Simulation summary

Formula; Space group; Case; Functional; Result; observed
BaAg2HgF6; No. 65; (001)-oriented surface; r2SCAN meta-GGA; surface energy 0.29 J/m2; -
ErBiCl6; No. 5; -; r²SCAN+rVV10; "shear modulus 6 GPa; Young's modulus 16 GPa"; -
Y2O2(O2); No. 12; -; PBEsol, at the ground state's structure; estimated depth of Ce³⁺'s 5d level below the conduction band 0.36 eV; -
TlSc3N2; No. 194; (10-10)-oriented surface; r2SCAN meta-GGA; work function 3.19 eV; -
CuZn3Ni36O40; No. 2; -; r²SCANh; "density 6.90 g/cm³; energy above competing phases 15 meV/atom"; -
GeAs4Te7; No. 164; (10-12)-oriented surface; r²SCAN+rVV10; surface energy 0.38 J/m2; -
Ca2ZrSi4O12; No. 11; -; HSE06 hybrid DFT; calculated band gap 6.74 eV; -
Cd3ZnTe4; No. 121; -; HSE06 hybrid DFT; calculated band gap 1.68 eV; -
Ti3O3N2; Cmcm; -; r²SCAN+rVV10; calculated band gap 1.86 eV; -
BaCuTe2; No. 14; -; r2SCAN meta-GGA; volume 30.4 Å³/atom; -
LiCu3; No. 139; -; GGA-PBEsol; "density 7.19 g/cm³; energy above competing phases 10 meV/atom; states at Fermi level 0.30 per eV per atom"; -
fluorite CdF2; -; -; r²SCAN+rVV10; volume 12.9 Å³/atom; volume 13.03 Å³/atom (diffraction)
La2NiGa; No. 11; -; r2SCAN meta-GGA; "density 6.74 g/cm³; energy above competing phases 14 meV/atom; cohesive energy 4.31 eV/atom; states at Fermi level 0.85 per eV per atom"; -
smithite (AgAsS2); -; -; r²SCAN+rVV10; formation energy -0.17 eV/atom; -
Ca6Si2O; No. 14; lithium interstitial; r²SCAN, against HSE06's band edges; "defect's donor level, below the conduction-band bottom 0.09 eV; defect's acceptor level, above the valence-band top 0.75 eV; defect's deepest level, from the nearer band edge 0.09 eV"; -
Ag2In2Te3S; No. 5; neutral missing silver atom, Ag-rich regime; r²SCAN+rVV10; formation energy 0.54 eV; -
Mn4FeGe3; No. 162; -; r2SCAN meta-GGA; "shear modulus 60 GPa; Young's modulus 152 GPa"; -
CoSc8Al7F48; R-3; -; HSE06 hybrid DFT; calculated band gap 4.20 eV; -
LiAg3In; No. 11; -; r2SCAN meta-GGA; formation energy -0.17 eV/atom; -
La4Ti3O12; R-3; (0001) surface; r2SCAN meta-GGA; ionization potential 5.50 eV; -
DyMgPd; No. 189; -; r2SCAN meta-GGA; formation energy -0.70 eV/atom; -
Y4CS3; No. 65; -; r²SCAN+rVV10; "density 4.82 g/cm³; cohesive energy 6.27 eV/atom; states at Fermi level 0.26 per eV per atom"; -
Mn12Ge5; No. 87; -; r2SCAN meta-GGA; bulk modulus 72 GPa; -
V3CAs; No. 63; compare: mixture; LDA against the same mixture relaxed again; energy in LDA above the mixture of its competing phases -18 meV per atom; -